DFT results

Compound	Space group	Case	Method	Remark	Result	experiment
WMo6	C2/m	+0.8% biaxial strain in the (001) plane	DFT (r2SCAN)	-	a-axis lattice constant 18.28 Å; lattice parameter b 4.499 Å; lattice parameter c 2.716 Å; crystal density 11.35 g/cc; average nearest-neighbor distance 2.716 Å; shortest W–neighbor distance in the first coordination shell 2.716 Å	-
Zr3Fe2Cu	Cmmm	+1% biaxial strain in the (001) plane	DFT (r2SCAN)	-	a-axis lattice constant 4.588 Å; lattice parameter b 13.71 Å; lattice parameter c 3.132 Å; crystal density 7.566 g/cc; average nearest-neighbor distance 2.737 Å; shortest Cu–neighbor distance in the first coordination shell 2.777 Å	-
ordered AlP$_{0.4}$As$_{0.6}$	#119	pressurized to 1 GPa	hybrid DFT (HSE06)	-	a-axis lattice constant 3.940 Å; lattice parameter c 27.83 Å; crystal density 3.240 g/cc; average nearest-neighbor distance 2.407 Å; shortest Al–neighbor distance in the first coordination shell 2.378 Å; distance from aluminum to the furthest atom in its first coordination sphere 2.436 Å	-
Ti3HfC4	Cmmm	-2% biaxial strain in the (001) plane	DFT (r2SCAN)	-	a-axis lattice constant 6.119 Å; lattice parameter b 8.654 Å; lattice parameter c 3.161 Å; crystal density 7.344 g/cc; average nearest-neighbor distance 2.153 Å; shortest C–neighbor distance in the first coordination shell 2.121 Å	-
MnFeIr2Co2In2	P-4m2	P-4m2 order with 67% unlike pairs	DFT (r2SCAN)	-	a-axis lattice constant 4.298 Å; lattice parameter c 6.348 Å; crystal density 11.94 g/cc; average nearest-neighbor distance 2.660 Å	-
Al$_{6}$AsP$_{5}$	#8	-1% uniaxial deformation along [001]	DFT (r2SCAN)	-	a-axis lattice constant 6.735 Å; lattice parameter b 11.72 Å; lattice parameter c 6.674 Å; crystal density 2.612 g/cc; average nearest-neighbor distance 2.368 Å; shortest As–neighbor distance in the first coordination shell 2.427 Å	-
C$_{10}$H$_{4}$Br$_{2}$N$_{4}$S$_{4}$	#14	-	r2SCAN+D3(BJ)	-	a-axis lattice constant 11.35 Å; lattice parameter b 6.042 Å; lattice parameter c 11.04 Å; crystal density 2.162 g/cc; average nearest-neighbor distance 1.349 Å; β (conventional cell) 108.1 degrees	a = 11.234, b = 6.05, c = 11.38 Å (single crystal, 296 K, single-crystal X-ray diffraction, on the paper's own axes)
Nb$_{4}$GaC$_{3}$	#194	(0001)-plane biaxial strain: -0.8%	DFT (r2SCAN)	-	a-axis lattice constant 3.128 Å; lattice parameter c 24.09 Å; crystal density 7.769 g/cc; average nearest-neighbor distance 2.272 Å; shortest Nb–neighbor distance in the first coordination shell 2.158 Å; distance from niobium to the furthest atom in its first coordination sphere 2.250 Å	-
IrCoRhAl$_{4}$	#38	(001)-plane biaxial strain: +1%	DFT (r2SCAN)	-	a-axis lattice constant 4.188 Å; lattice parameter b 5.753 Å; lattice parameter c 8.310 Å; crystal density 7.663 g/cc; average nearest-neighbor distance 2.515 Å; shortest Al–neighbor distance in the first coordination shell 2.505 Å	-
SbS2	C2/m	+1.5% biaxial strain in the (001) plane	r2SCAN+D3(BJ)	-	a-axis lattice constant 15.50 Å; lattice parameter b 3.961 Å; lattice parameter c 11.50 Å; crystal density 4.285 g/cc; average nearest-neighbor distance 2.332 Å; shortest S–neighbor distance in the first coordination shell 2.060 Å	-
HfTaS2Te2	P3m1, #156	-	r2SCAN+rVV10	-	a-axis lattice constant 3.656 Å; lattice parameter c 12.82 Å; crystal density 7.598 g/cc; average nearest-neighbor distance 2.617 Å	-
Mg2Co3Ga	R-3m	-	DFT (r2SCAN)	-	a-axis lattice constant 4.896 Å; lattice parameter c 12.07 Å; crystal density 5.867 g/cc; average nearest-neighbor distance 2.583 Å	-
MgLa$_{2}$Co$_{2}$	#65	non-spin-polarized	DFT (PBEsol)	-	a-axis lattice constant 3.815 Å; lattice parameter b 14.80 Å; lattice parameter c 3.968 Å; crystal density 6.225 g/cc; average nearest-neighbor distance 2.694 Å	-
cobalt antimonate (CoSb$_{2}$O$_{6}$)	#162	-	DFT (PBEsol)	-	a-axis lattice constant 5.198 Å; lattice parameter c 4.407 Å; crystal density 6.416 g/cc; average nearest-neighbor distance 2.023 Å	a = 5.132, c = 4.552 Å (powder XRD)
ScTiCu4Ga2	P4/mmm	-	DFT (PBEsol)	-	a-axis lattice constant 4.426 Å; lattice parameter c 5.839 Å; crystal density 7.062 g/cc; average nearest-neighbor distance 2.639 Å	-
GeSi$_{5}$	#156	+1.2% uniaxial deformation along [11-20]	DFT (r2SCAN)	-	a-axis lattice constant 3.857 Å; lattice parameter c 19.10 Å; crystal density 2.855 g/cc; average nearest-neighbor distance 2.365 Å; shortest Si–neighbor distance in the first coordination shell 2.359 Å; distance from silicon to the furthest atom in its first coordination sphere 2.416 Å	-
YbPd2Pt	P4/mmm	-	DFT (r2SCAN)	-	a-axis lattice constant 4.103 Å; crystal density 14.27 g/cc; distance from ytterbium to the furthest atom in its first coordination sphere 2.901 Å	-
ZnCu2GeS3Te	Cm, No. 8	ordering with P1 symmetry, 50% of pairs unlike	DFT (r2SCAN)	-	a-axis lattice constant 7.653 Å; lattice parameter b 7.787 Å; lattice parameter c 6.694 Å; crystal density 4.960 g/cc; average nearest-neighbor distance 2.326 Å	-
Zr3Pt2Si4	C2/m	-0.75% biaxial strain in the (010) plane	DFT (r2SCAN)	-	a-axis lattice constant 9.864 Å; lattice parameter b 4.075 Å; lattice parameter c 7.901 Å; crystal density 8.621 g/cc; average nearest-neighbor distance 2.489 Å; shortest Pt–neighbor distance in the first coordination shell 2.329 Å	-
γ-zirconium monohydride	-	(001)-plane biaxial strain: +1.6%	DFT (r2SCAN)	-	a-axis lattice constant 3.305 Å; lattice parameter c 4.888 Å; crystal density 5.738 g/cc; average nearest-neighbor distance 2.055 Å; shortest Zr–neighbor distance in the first coordination shell 2.055 Å; distance from zirconium to the furthest atom in its first coordination sphere 2.055 Å	unstrained ZrH (P42/mmc): a = 3.243, c = 4.948 Å (diffraction)
ordered W$_{0.5}$Mo$_{0.5}$S$_{0.5}$SeTe$_{0.5}$	#156	(0001)-plane biaxial strain: +2%	r2SCAN+D3(BJ)	-	a-axis lattice constant 3.387 Å; lattice parameter c 26.05 Å; crystal density 7.663 g/cc; average nearest-neighbor distance 2.563 Å; shortest Se–neighbor distance in the first coordination shell 2.545 Å; distance from selenium to the furthest atom in its first coordination sphere 2.549 Å	-
Zr2TaNbGe2	Immm	+1.2% biaxial strain in the (001) plane	DFT (r2SCAN)	-	a-axis lattice constant 3.893 Å; lattice parameter b 3.939 Å; lattice parameter c 14.83 Å; crystal density 8.784 g/cc; average nearest-neighbor distance 2.791 Å; shortest Zr–neighbor distance in the first coordination shell 2.816 Å	-
Cs$_{3}$RhF$_{6}$	#12	-	hybrid DFT (HSE06)	-	a-axis lattice constant 11.50 Å; lattice parameter b 6.602 Å; lattice parameter c 6.900 Å; crystal density 4.707 g/cc; average nearest-neighbor distance 2.285 Å; β (conventional cell) 124.0 degrees	-
PdSe2	Pa-3	at 6 GPa	DFT (r2SCAN)	-	a-axis lattice constant 6.121 Å; crystal density 7.657 g/cc; average nearest-neighbor distance 2.443 Å; shortest Se–neighbor distance in the first coordination shell 2.383 Å; distance from selenium to the furthest atom in its first coordination sphere 2.564 Å; relative volume change -5.491 %	PdSe2 (distorted pyrite-type orthorhombic, Pbca) at ambient pressure: density = 6.77 g/cm³
Ti3MoAl2	Cmmm	-1.5% biaxial strain in the (100) plane	DFT (r2SCAN)	-	a-axis lattice constant 4.570 Å; lattice parameter b 13.37 Å; lattice parameter c 6.146 Å; crystal density 5.191 g/cc; average nearest-neighbor distance 2.677 Å; shortest Mo–neighbor distance in the first coordination shell 2.651 Å	-
87R-SiC	R3m	+1.6% biaxial strain in the (0001) plane	hybrid DFT (HSE06)	-	a-axis lattice constant 3.123 Å; lattice parameter c 218.0 Å; crystal density 3.147 g/cc; average nearest-neighbor distance 1.890 Å; shortest Si–neighbor distance in the first coordination shell 1.887 Å; distance from silicon to the furthest atom in its first coordination sphere 1.907 Å	unstrained SiC (84R, R3m): a = 3.08, c = 211.4 Å; unstrained SiC (phase not stated): density = 3.22 g/cm³ (298 K)
tantalum metal (Ta)	#66	-	DFT (r2SCAN)	-	a-axis lattice constant 2.935 Å; lattice parameter b 5.145 Å; lattice parameter c 14.65 Å; crystal density 16.30 g/cc; average nearest-neighbor distance 2.847 Å; d$_{min}$(Ta–any atom) 2.847 Å	Ta (Im-3m): density = 16.6 g/cm³ (bulk)
Lu3CuGeS7	P63	at 5 GPa	hybrid DFT (HSE06)	-	a-axis lattice constant 9.529 Å; lattice parameter c 5.626 Å; crystal density 6.647 g/cc; average nearest-neighbor distance 2.315 Å; shortest S–neighbor distance in the first coordination shell 2.158 Å; distance from sulfur to the furthest atom in its first coordination sphere 2.219 Å	-
Ti$_{5}$Al$_{11}$	#99	+1.2% uniaxial deformation along [110]	DFT (r2SCAN)	-	a-axis lattice constant 3.926 Å; lattice parameter c 16.37 Å; crystal density 3.528 g/cc; average nearest-neighbor distance 2.753 Å; shortest Ti–neighbor distance in the first coordination shell 2.740 Å; distance from titanium to the furthest atom in its first coordination sphere 2.927 Å	-
V$_{3}$As$_{2}$	#83	-	DFT (PBEsol)	-	a-axis lattice constant 9.318 Å; lattice parameter c 3.250 Å; crystal density 7.125 g/cc; average nearest-neighbor distance 2.451 Å; shortest As–neighbor distance in the first coordination shell 2.404 Å; distance from arsenic to the furthest atom in its first coordination sphere 2.694 Å	a = 9.413, c = 3.336 Å (single crystal, X-ray diffraction)
Ti$_{4}$Mn$_{3}$Pd	#123	-1.6% uniaxial deformation along [110]	DFT (r2SCAN)	doubtful	a-axis lattice constant 4.274 Å; lattice parameter c 6.113 Å; crystal density 6.881 g/cc; average nearest-neighbor distance 2.605 Å; mean ε$_{trans}$ 0.385 %	-
NpRh$_{2}$Ge$_{2}$	#139	-	DFT (PBEsol)	-	a-axis lattice constant 4.048 Å; lattice parameter c 10.43 Å; crystal density 11.43 g/cc; average nearest-neighbor distance 2.573 Å	-